Crystal & Symmetry & Case & Theory & Remark & Result & measured \\
\hline
BaCu$_{2}$Se$_{2}$ & No. 62 & - & PBEsol & - & heat of formation -0.91 eV per atom & - \\
BiSbTe3 & Pmn21 & - & rVV10 & - & average volume per atom 35.7 Å^3/atom & - \\
Sr2Pd2Ga & - & (100) film, about 10 Å thick (on the ordered crystal's own axes), with Ca for the outermost Sr & PBEsol & - & workfunction 3.19 eV & - \\
Ge$_{9}$Si & No. 82 & neutral interstitial hydrogen atom (H$_{\mathrm{i}}$), silicon-rich, 40 atoms/cell & LDA & doubtful & defect formation enthalpy ΔH$_{f}$ 1.23 eV & - \\
Nb$_{3}$IrPt$_{2}$ & No. 123 & - & OFR2 & - & density of electronic states g(E) within roughly 0.2 eV on either side of the Fermi level 0.674 states/eV per atom & - \\
TiSe$_{2}$ & No. 12 & indium dopant on a titanium site (In$_{\mathrm{Ti}}$), 1 of 12 replaced & r2SCAN+D3(BJ) & - & lattice constant a 6.162 Å; lattice constant b 3.558 Å; unit cell dimension c 6.579 Å; ⟨d⟩ from the doped site to its 6 NNs 2.716 Å; relative change in volume per atom 1.499 % & - \\
BeZnSeTe & No. 156 & - & PBEsol & - & highest Γ-point phonon frequency of the simulation cell 513.6 cm⁻¹ & - \\
MgYTl (10-10) surface & No. 189 & film 12.9 angstroms in thickness & r2SCAN & - & surface energy 1.26 J/m2 & - \\
Al$_{12}$GeP$_{7}$As$_{2}$Sb$_{2}$ & No. 1 & distant pair & HSE06 & - & computed widest DOS gap near the Fermi level E$_{F}$ 0.881 eV; computed highest occupied to lowest unoccupied eigenvalue gap 0.000 eV & - \\
UCrC$_{2}$ & No. 62 & silicon dopant on a carbon site (Si$_{\mathrm{C}}$) (6-fold site), 1 of 16 replaced & PET-OMat-S (machine-learned potential) & - & substitution energy 2.27 eV & - \\
ZrVTe$_{4}$ & No. 10 & - & HSE06+D3(BJ) & - & electron spin polarization in an energy window around E$_{F}$ 31.21 %; maximum site-projected spin moment 1.950 μ_B & - \\
Zr$_{6}$VGa$_{2}$ (10-10) surface & No. 189 & film 13.0 angstroms in thickness & optB88-vdW & doubtful: it includes the strain energy of another functional's geometry & surface energy 1.78 J/m2 & - \\
Ba$_{3}$SiI$_{2}$ & No. 70 & - & PET-OMAD-S (machine-learned potential) & - & average volume per atom 42.1 Å^3/atom & volume 43.50 Å³/atom (diffraction) \\
LaMnFeSi2 & I-4m2 & (100) surface, 5.9 Å film & PET-OMat-S (machine-learned potential) & - & surface energy 1.55 J/m2 & - \\
Ca$_{3}$Sn (0001) surface & No. 176 & film 11.0 angstroms in thickness & PBEsol & - & density of electronic states g(E) within roughly 0.2 eV on either side of the Fermi level 0.713 states/eV per atom & - \\
PdPt$_{2}$Sb$_{2}$ (11-20) surface & No. 166 & film 8.0 angstroms in thickness & r2SCAN+SOC & - & density of electronic states g(E) within roughly 0.2 eV on either side of the Fermi level 0.504 states/eV per atom & - \\
TiW$_{2}$MoAl$_{12}$ & No. 25 & neutral aluminum-site vacancy (V$_{\mathrm{Al}}$) (site 1 of 8), 32-atom simulation cell & r2SCAN & - & density of electronic states g(E) within roughly 0.4 eV on either side of the Fermi level 0.186 states/eV per atom & - \\
RbGaPH & No. 156 & neutral rubidium-site vacancy (V$_{\mathrm{Rb}}$), relative to the pure elements, supercell of 36 atoms & mBEEF & doubtful: it includes the strain energy of another functional's geometry & defect formation enthalpy ΔH$_{f}$ 2.16 eV & - \\
Sn$_{2}$O$_{3}$ & No. 148 & - & vdW-DF & - & average volume per atom 18.3 Å^3/atom & - \\
V$_{8}$In & No. 12 & - & PBEsol & - & average volume per atom 13.9 Å^3/atom & - \\
Cs2Cu2CrTe4 & C2/m & - & r2SCAN & - & mean nearest-neighbour (NN) distance of copper for a coordination number of 6 2.638 Å & - \\
YbAu2 & I4/mmm & (110) surface, 5.2 Å film & PBEsol & doubtful & density of electronic states g(E) within roughly 0.2 eV on either side of the Fermi level 3.718 states/eV per atom & - \\
CaAu3Zn3 & - & (0001) film, about 10 Å thick (on the ordered crystal's own axes) & HSE03 & - & workfunction 3.26 eV & - \\
GdFeO3-type BiMnO$_{3}$ (100) surface & - & film 8.4 angstroms in thickness & r2SCAN & - & maximum site-projected spin moment 3.489 μ_B & - \\